When S (P3221) (+1.5% biaxial strain in the (0001) plane) is calculated with r²SCAN+D3(BJ), the CBM effective mass is 0.68 mₑ.

When CuGaSi (P42/mmc) is calculated with DFT (PBE), the mass per unit volume is 5.437 g/cm^3 and the mean nearest-neighbour distance is 2.521 Å.

When monoclinic Cd1 Mg2 Te4 Zn1 (Pm, no. 6) is calculated with r2SCAN meta-GGA, the harmonic mean of the directional hole effective masses is 0.373 mₑ.

When rhombohedral Fe1 Ni2 Pd1 (R3m, no. 160) is calculated with r2SCAN meta-GGA, the net spin moment is 1.20 μB per atom.

We ran PET-OMat-S+D3(BJ) (machine-learned potential) on rhombohedral Al1 As1 In3 Sb3 (R3m, no. 160) and found that its average volume per atom is 31.8 Å³ per atom.

We ran r2SCAN meta-GGA on TaTi4C5 (R-3m) (+3% uniaxial strain along [0001], other dimensions held) and found that its density of states N(E) averaged over approximately E<sub>F</sub> ± 0.2 eV is 0.213 states/eV per atom, its strain energy per atom is 14.99 meV/atom and its uniaxial stress σ (positive in tension) is 15.42 GPa.

When trigonal Cr1 N4 Ru2 Ti1 (P3m1, no. 156) (under 2.5 GPa) is calculated with DFT-LDA, the theoretical band-gap energy is 0.00 eV.

When trigonal Na1 Se6 Ti3 (P-3m1, no. 164) is calculated with LDA (VWN), the density of states N(E) averaged over approximately E<sub>F</sub> ± 0.2 eV is 0.449 states/eV per atom.

When zinc-blende HgSe (F-43m) (+2.4% biaxial strain in the (111) plane) is calculated with DFT (PBEsol), the strain energy per atom is 8.457 meV/atom and the ⟨σ<sub>∥</sub>⟩ (tension positive) is 1.988 GPa.

When hexagonal Cl1 P1 W1 (P-6m2, no. 187) (under 2 GPa) is calculated with r²SCAN+rVV10, the density of states N(E) averaged over approximately E<sub>F</sub> ± 0.2 eV is 0.581 states/eV per atom.

When Ga1 P1 is calculated with PET-OMAD-S (machine-learned potential), the shear modulus (VRH average) is 45.00 GPa, the Young's modulus (Voigt–Reuss–Hill average) is 113.3 GPa, the elastic stiffness constant C<sub>11</sub> is 118.9 GPa, the elastic stiffness constant C<sub>12</sub> is 58.17 GPa, the elastic stiffness constant C<sub>44</sub> is 58.56 GPa and the Poisson's ratio from the Hill-averaged bulk and shear moduli is 0.259. As measured, Ga1 P1 (F-43m) has a shear modulus of 56.5 GPa, a Young's modulus of 142 GPa, a C11 of 140.5 GPa (zinc blende, 300 K), a C12 of 65.2 GPa (zinc blende), a C44 of 70.33 GPa (single crystal, 300 K) and a Poisson's ratio of 0.31 (single crystal).

When a two-dimensional crystal of Ce1 Te3 (in-plane ε<sub>xx</sub> = ε<sub>yy</sub> = +2%) is calculated with r²SCAN+rVV10 (remark: doubtful), the density of states N(E) averaged over approximately E<sub>F</sub> ± 0.2 eV is 0.471 states/eV per atom and the spin polarisation near the Fermi level is 55.52 %.

When zincblende Si<sub>0.5</sub>Ge<sub>0.5</sub> (F-43m, no. 216) (under 2 GPa) is calculated with DFT-LDA (remark: without LO-TO splitting), the top zone-centre optical mode is 421 1/cm. Experiment gives Si0.5Ge0.5 (diamond-type random alloy, Fd-3m) a highest zone-centre phonon of 490 cm⁻¹ (film, 300 K, Raman scattering).

We ran DFT (PBEsol) on orthorhombic BaCl<sub>2</sub> ((100) in-plane biaxial strain of +0.75%) (remark: without LO-TO splitting) and found that its top zone-centre optical mode is 201 1/cm.

We ran MACE-MPA-0 (machine-learned potential) on rhombohedral C1 Hf1 Ti1 (R3m, no. 160) and found that its formation energy per atom is -0.66 eV atom⁻¹.

When orthorhombic Al2 B2 N3 P1 (Pmm2, no. 25) is calculated with DFT (PBE), the CBM effective mass is 0.36 mₑ.

When Ag2Tl2AsCl (Pmn21) (-1% uniaxial strain along [001]) is calculated with RPBE, the density of states N(E) averaged over approximately E<sub>F</sub> ± 0.4 eV is 0.125 states/eV per atom.

When trigonal Cd3 Se2 Te4 Zn3 (P3m1, no. 156) (under uniaxial strain of +2% in the [1-100] direction) is calculated with Stillinger-Weber (force field), the strain energy per atom is 2.198 meV/atom and the uniaxial stress σ (positive in tension) is 1.245 GPa.

When cubic Co1 Cu1 Nb6 (Pm-3, no. 200) is calculated with MACE-MPA-0 (machine-learned potential), the lowest optical phonon frequency at Γ (imaginary shown as negative) is 120.8 1/cm.

We ran DFT (PBE) on tetragonal O6 Sr2 Ti1 Zr1 (I4/m, no. 87) (remark: doubtful) and found that its harmonic mean of the directional hole effective masses is 2.060 mₑ.

When hexagonal Pb6 S5 Se1 (P-6m2, no. 187) is calculated with PET-MAD-S 1.6 (machine-learned potential), the formation energy per atom is -0.57 eV atom⁻¹.

We ran r2SCAN meta-GGA on rhombohedral ordered Ge<sub>2.5</sub>Si<sub>0.5</sub>N<sub>4</sub> (R-3m, no. 166) (under uniaxial strain of -2.4% in the [1-100] direction) and found that its unit-cell edge length a is 5.668 Å, its unit-cell parameter c is 14.12 Å, its mass per unit volume is 6.285 g/cm^3, its mean nearest-neighbour distance is 1.895 Å, its shortest Ge nearest-neighbour distance is 1.869 Å and its longest Ge–X distance (X = first-shell neighbor) is 1.993 Å.

When MgZnO2 (P3m1) (P3m1 order with 12% unlike pairs) is calculated with r2SCAN meta-GGA (remark: doubtful: it includes the strain energy of another functional's geometry), the ΔE relative to the P3m1 ordered structure (25% unlike pairs) is 0.971 meV/atom.

We ran r2SCAN meta-GGA on hcp Pd ((10-10) in-plane biaxial strain of -1%) and found that its average volume per atom is 15.0 Å³ per atom. Experimentally, unstrained Pd (Fm-3m) has a volume of 14.75 Å³/atom (diffraction).

When orthorhombic ordered Ge<sub>0.5</sub>Si<sub>0.5</sub>O<sub>2</sub> (Cmmm, no. 65) is calculated with PET-MAD-S 1.6 (machine-learned potential), the lowest optical phonon frequency at Γ (imaginary shown as negative) is 198.7 1/cm.

When trigonal ordered In<sub>0.5</sub>Ga<sub>0.5</sub>N (P3m1, no. 156) (under 3 GPa) is calculated with DFT (PBEsol), the theoretical band-gap energy is 0.36 eV. In the lab, In0.5Ga0.5N (alloy, wurtzite, P63mc) shows a band gap of 1.75 eV (film, 295 K, optical absorption).

When monoclinic Ga3 Lu1 O6 (Cm, no. 8) ((010) in-plane biaxial strain of +1.2%) is calculated with DFT (PBE), the unit-cell edge length a is 12.98 Å, the length of lattice vector b is 3.185 Å, the unit-cell parameter c is 6.099 Å, the mass per unit volume is 6.481 g/cm^3, the mean nearest-neighbour distance is 1.918 Å and the shortest Lu nearest-neighbour distance is 2.133 Å.

We ran r2SCAN meta-GGA on tetragonal Nb1 O6 Ru1 Sr2 (I4/m, no. 87) and found that its net spin moment is 0.10 μB per atom.

We ran DFT (PBE) on tetragonal Fe2 Hf1 Sb1 Sn1 (I4mm, no. 107) (remark: not the ground state) and found that its formation energy per atom is 0.14 eV atom⁻¹.

When trigonal S4 Sn1 Zr1 (P-3m1, no. 164) (keeping the TiSnS<sub>4</sub> lattice) is calculated with PBE+D3(BJ), the mean nearest-neighbour distance is 2.538 Å and the mean distance between the zirconium site and the 6 closest atoms is 2.533 Å.

We ran DFT (PBEsol) on sudburyite (PdSb) (P63/mmc) (at 1 GPa) and found that its volumetric change is -0.804 %.

We ran DFT (PBE) on BeZnO2 (Pmn21) (-2% biaxial strain in the (001) plane) and found that its average volume per atom is 9.1 Å³ per atom.